{"formula": "CdPb₂S₂Se", "sg": "#8", "case": "+1% biaxial strain in the (001) plane", "xc": "mBEEF", "atomic volume [Å3/atom]": 28.8}
{"formula": "TiGeO₄", "sg": "#216", "xc": "r2SCAN meta-GGA", "atomic volume [Å3/atom]": 22.5}
{"formula": "Al₆P₅As", "sg": "#115", "xc": "GFN1-xTB (tight binding)", "atomic volume [Å3/atom]": 21.5}
{"formula": "cobaltous oxide (CoO)", "sg": "#36", "xc": "HSE06 hybrid DFT", "remark": "doubtful: it relaxed to a cell whose proportions differ from the given one's by over 8%", "atomic volume [Å3/atom]": 11.9, "experiment": "CoO (Fm-3m): volume = 9.65 Å³/atom (diffraction)"}
{"formula": "Al₃Ru₂", "sg": "#139", "case": "-1.5% biaxial strain in the (110) plane", "xc": "OFR2", "atomic volume [Å3/atom]": 13.2}
{"formula": "germanium(IV) oxide (GeO₂)", "sg": "#70", "xc": "DFT (PBEsol)", "atomic volume [Å3/atom]": 10.5, "experiment": "GeO2 (P42/mnm): volume = 9.26 Å³/atom (diffraction)"}
{"formula": "LaMnBiO6", "sg": "P312", "xc": "PBEsol+U", "remark": "not the ground state", "atomic volume [Å3/atom]": 13.9}
{"formula": "Ir₂Zr₂La", "sg": "#139", "xc": "r2SCAN meta-GGA", "atomic volume [Å3/atom]": 22.8}
{"formula": "Bi₂ScNaO₆", "sg": "#146", "case": "+1.5% biaxial strain in the (0001) plane", "xc": "MACE-MPA-0 (machine-learned potential)", "atomic volume [Å3/atom]": 14.8}
{"formula": "Li₂MgSiTe₄", "sg": "#121", "case": "-1% uniaxial strain along [100]", "xc": "DFT (PBEsol)", "atomic volume [Å3/atom]": 29.5}
{"formula": "Zn₂CdS₂Se", "sg": "#21", "case": "+1% biaxial strain in the (001) plane", "xc": "PET-MAD-S 1.6 (machine-learned potential)", "atomic volume [Å3/atom]": 20.4}
{"formula": "Nb2Ga3Pd3", "sg": "C222", "xc": "DFT (PBEsol)", "atomic volume [Å3/atom]": 15.3}
{"formula": "ZrHfCN", "sg": "#123", "xc": "r2SCAN meta-GGA", "atomic volume [Å3/atom]": 12.3}
{"formula": "zinc-blende BeSe", "sg": "F-43m", "xc": "DFT-LDA", "atomic volume [Å3/atom]": 16.4}
{"formula": "Al₄AuRh₃", "sg": "#123", "xc": "r2SCAN meta-GGA", "atomic volume [Å3/atom]": 13.9}
{"formula": "Sr3AsBr3", "sg": "Pm-3m", "xc": "DFT (PBEsol)", "atomic volume [Å3/atom]": 33.8}
{"formula": "V2WRh", "sg": "P4/mmm", "xc": "OFR2", "atomic volume [Å3/atom]": 13.9}
{"formula": "Ag₃LiI₄", "sg": "#121", "case": "+3% biaxial strain in the (001) plane", "xc": "PBEsol+D3", "atomic volume [Å3/atom]": 32.7}
{"formula": "HgZnO₂", "sg": "#15", "xc": "DFT (PBEsol)", "atomic volume [Å3/atom]": 13.1}
{"formula": "Tl₂GeClBr₃", "sg": "#71", "xc": "MACE-MPA-0 (machine-learned potential)", "atomic volume [Å3/atom]": 34.8}
{"formula": "Sc2TaNbGe2", "sg": "P-4m2", "xc": "MACE-MPA-0 (machine-learned potential)", "atomic volume [Å3/atom]": 19.0}
{"formula": "BiYRa₂O₆", "sg": "#12", "xc": "r2SCAN meta-GGA", "remark": "doubtful", "atomic volume [Å3/atom]": 16.4}
{"formula": "CrYF₆", "sg": "#148", "case": "-3% biaxial strain in the (0001) plane", "xc": "r2SCAN+rVV10", "atomic volume [Å3/atom]": 15.5}
{"formula": "Al₄PAs₃", "sg": "#25", "xc": "GFN1-xTB (tight binding)", "atomic volume [Å3/atom]": 21.5}
{"formula": "boron nitride (BN)", "sg": "#42", "xc": "vdW-DF3-opt2", "atomic volume [Å3/atom]": 8.9, "experiment": "BN (F-43m): volume = 5.91 Å³/atom (diffraction)"}
{"formula": "TaCu2", "sg": "I4/mmm", "xc": "DFT (PBEsol)", "atomic volume [Å3/atom]": 13.5}
{"formula": "zinc-blende SiGe", "case": "+1.2% biaxial strain in the (111) plane", "xc": "LC-ωPBE", "atomic volume [Å3/atom]": 20.8}
{"formula": "Fe2NiSi", "sg": "Imm2", "xc": "r2SCAN meta-GGA", "atomic volume [Å3/atom]": 11.1}
{"formula": "antifluorite sodium monosulfide", "xc": "PET-MAD-S 1.6+D3(BJ) (machine-learned potential)", "atomic volume [Å3/atom]": 22.3, "experiment": "volume = 23.39 Å³/atom (diffraction)"}
{"formula": "NiRhW₆", "sg": "#200", "xc": "r2SCAN+rVV10", "atomic volume [Å3/atom]": 14.9}
{"formula": "Cu₂AuLa", "sg": "#160", "xc": "SevenNet-0 (machine-learned potential)", "atomic volume [Å3/atom]": 20.4}
{"formula": "Hg₃ZnS₄", "sg": "#160", "xc": "DFT (PBEsol)", "atomic volume [Å3/atom]": 23.7}